First-principles data

When orthorhombic perovskite neodymium scandium oxide is calculated with r2SCAN+rVV10, the elastic constant C33 is 296 GPa, the elastic constant C44 is 91.4 GPa and the elastic constant C66 is 108 GPa.
We ran r2SCAN on LaNiO2 (P4/mmm) (remark: in its own antiferromagnetic order) and found that its net magnetic moment is 0.00 μB per atom.
We ran SCAN on half-Heusler HfPdSn and found that its formation energy is -0.87 eV per atom.
Experimentally, Tl2TeBr6 (P4/mnc) has a = 7.468, c = 10.682 Å (diffraction). When Tl2TeBr6 (#128) is calculated with vdW-DF2, the lattice constant a is 7.588 Å and the lattice constant c is 11.538 Å.
Experiment gives PbSe (Fm-3m) a = 6.147 Å (300 K). When B1 lead monoselenide is calculated with HSE06+D3, the lattice constant a is 6.064 Å.
In experiments on MgSiO3 (R-3), the C33 is 382 GPa (ilmenite structure, 298 K), the C44 is 104 GPa (single crystal, Brillouin spectroscopy at room conditions) and the C66 is 152 GPa (ilmenite, single crystal). We ran rev-vdW-DF2 on akimotoite (magnesium metasilicate) (#148) and found that its elastic constant C33 is 346 GPa, its elastic constant C44 is 100 GPa and its elastic constant C66 is 144 GPa.
When CuAu-I-type platinum manganese is calculated with PET-OMATPES (a learned potential that was trained on r2SCAN), at its own relaxed structure and not DFT's, the formation energy is -0.74 eV per atom.
Experimentally, BaMgF4 (Cmc21) has a = 4.129, b = 14.513, c = 5.818 Å (295 K, powder X-ray diffraction, on the paper's own axes). When BaMgF4 (Cmc21) is calculated with rev-vdW-DF2, the lattice constant a is 4.135 Å, the lattice constant b is 14.581 Å and the lattice constant c is 5.846 Å.
We ran r2SCAN+rVV10 on bismuth copper selenium oxide (#129) and found that its theoretical least direct gap is 0.70 eV.
Experimentally, Pd3Si (Pnma) has a formation enthalpy of -253 kJ/mol (298 K). We ran PET-MAD (a learned potential that was trained on r2SCAN), at its own relaxed structure and not DFT's on Pd3Si (#62) and found that its formation energy is -0.61 eV per atom.
Experimentally, CuFeO2 (R-3m) has a highest zone-centre phonon of 692.3 cm⁻¹ (rhombohedral delafossite, single crystal, Raman spectroscopy). When 3R-copper(I) ferrite is calculated with vdW-DF2 (remark: without LO-TO splitting), the highest zone-center phonon frequency is 587 cm⁻¹.
When NaInTe2 (I4/mcm) is calculated with r2SCANh, the theoretical band gap is 1.53 eV.
In experiments on NaF (Fm-3m), the C44 is 28.22 GPa. When B1 sodium fluoride is calculated with r2SCAN+rVV10, the elastic constant C33 is 127 GPa, the elastic constant C44 is 28.8 GPa and the elastic constant C66 is 28.8 GPa.
As measured, Sm (R-3m) has a longitudinal speed of sound of 2.89 km/s, a transverse speed of sound of 1.64 km/s and a Debye temperature of 169 K (low-temperature limit). When rhombohedral samarium metal is calculated with r2SCAN+rVV10, the longitudinal speed of sound is 2.94 km/s, the transverse speed of sound is 1.74 km/s and the Debye temperature is 177 K.
In the lab, CoS2 (Pa-3) shows a band gap of 0 eV (a metal, no gap). When cattierite (cobalt disulphide) is calculated with r2SCANh, the theoretical band gap is 0.00 eV.
In experiments on CuSbS2 (Pnma), the optical gap is 1.4 eV (taken as an indirect edge, at an unstated temperature, by diffuse reflectance, on a powder). When chalcostibite copper antimony disulphide is calculated with HSEsol, the theoretical band gap is 1.65 eV.
When L21 Ni2ZrAl is calculated with optB86b-vdW, the formation energy is -0.62 eV per atom.
When ZnSe (F-43m) is measured, the electronic permittivity is 5.9. We ran r2SCAN on zinc-blende ZnSe (F-43m) and found that its electronic permittivity is 6.41.
In the lab, CsGdHgSe3 (Cmcm) shows a = 4.276, b = 15.877, c = 11.114 Å (153 K, diffraction, on the paper's own axes). When CsGdHgSe3 (#63) is calculated with PBE0, the lattice constant a is 4.320 Å, the lattice constant b is 16.185 Å and the lattice constant c is 11.212 Å.
Experimentally, LaCuOTe (P4/nmm) has a band gap of 2.3 eV (ZrCuSiAs type). We ran revPBE+D3 on lanthanum copper oxytelluride (#129) and found that its theoretical least direct gap is 1.11 eV.
When Cs3Bi2I6Cl3 (P-3m1) is measured, the optical gap is 2.07 eV. We ran HSE06 with spin-orbit coupling on Cs3Bi2I6Cl3 (#164) (at the r2SCAN+rVV10 geometry) and found that its theoretical band gap is 1.88 eV.
In experiments on V4O7 (P-1), the formation enthalpy is -631 kcal/mol (298 K). When Magnéli phase tetravanadium heptoxide is calculated with rVV10, the formation energy is -2.54 eV per atom.
When spinel ZnCr2S4 (Fd-3m) is calculated with OFR2, the theoretical band gap is 1.10 eV.
Experiment gives CuGaS2 (I-42d) a bulk modulus of 97 GPa. When chalcopyrite copper thiogallate is calculated with optB88-vdW, the bulk modulus is 76 GPa.